First-principles data

## alpha-SnS [Pnma]
PBEsol results
remark: doubtful: it relaxed to a cell whose proportions differ from the given one's by over 8%
θD^el: 247.6 K
experiment: Debye temperature = 270 K (orthorhombic, 80 K)

## Si-III
GFN1-xTB (tight binding) results
atomic volume: 20 Å³/atom
experiment: volume = 18.26 Å³/atom (diffraction)

## Ti5Ga [Cmmm], uniaxial strain ∥ [001]: +1%
HISS results
atomic volume: 17 Å³/atom

## In2Ga4NP4As [P1], (100)-plane biaxial strain: +1%
PBEsol results
atomic volume: 21 Å³/atom

## In2PbBr6 [R3]
PET-MAD-S 1.6 (machine-learned potential) results
polycrystalline shear modulus in the Voigt-Reuss-Hill approximation: 3.45 GPa
VRH Young's modulus: 9.39 GPa
elastic tensor component C11: 15.12 GPa
elastic tensor component C12: 9.82 GPa
elastic tensor component C13: 8.20 GPa
elastic tensor component C33: 17.69 GPa

## CuAuSn [I4/mmm], (001)-plane biaxial strain: +0.5%
r2SCAN results
lattice strain perpendicular to the (001) planes: -0.571 %

## TaIrPtNi [Pmmm]
r2SCAN+rVV10 results
ΔEf: -0.6 eV/atom

## SrPdNi4 [P-6m2]
PBEsol results
elastic tensor component C13: 96.03 GPa
elastic tensor component C33: 246.9 GPa
elastic tensor component C44: 65.57 GPa
highest spin magnetic moment among all atomic sites: 0.542 μB
Hill-averaged Poisson ratio: 0.304
speed of sound (longitudinal, polycrystalline): 5.040 km/s

## KCuSe [Cmcm]
r2SCAN results
wavenumber of the lowest-lying optical phonon at the Brillouin zone centre (negative if imaginary): 31.10 cm-1

## RhIn6 [P4/mmm]
SevenNet-0 (machine-learned potential) results
remark: doubtful: it relaxed to a cell whose proportions differ from the given one's by over 8%
elastic tensor component C11: 66.61 GPa
elastic tensor component C12: 48.34 GPa
elastic tensor component C13: 43.88 GPa
elastic tensor component C33: 57.81 GPa
elastic tensor component C44: -5.24 GPa

## HfZrV10 [C2/m]
r2SCAN results
unit cell dimension a: 8.991 angstrom
b: 6.166 angstrom
c-axis lattice parameter: 6.790 angstrom
density: 7.287 g cm⁻³
mean nearest-neighbour distance: 2.518 angstrom
β angle of the conventional unit cell: 109.4 deg

## Y3Zn2CdIn6 [C2/m], uniaxial strain ∥ [010]: +1%
PBEsol results
DOS near EF (about ±0.4 eV): 0.361 states/eV per atom
E_strain: 0.730 meV per atom
uniaxial normal stress (compression negative): 1.043 GPa

## full-Heusler Co2MnGa, uniaxial strain ∥ [110]: -0.8%
r2SCAN results
atomic volume: 11 Å³/atom

## La7In [Fm-3m]
HSE06 results
remark: without LO-TO splitting
top zone-centre optical mode: 91 cm-1

## scheelite-type HfGeO4, (001)-plane biaxial strain: -1.2%
PBEsol results
atomic volume: 10 Å³/atom
experiment: unstrained HfGeO4 (I41/a): volume = 10.34 Å³/atom (diffraction)

## ZnPd2In [P4/mmm]
SevenNet-0 (machine-learned potential) results
atomic volume: 16 Å³/atom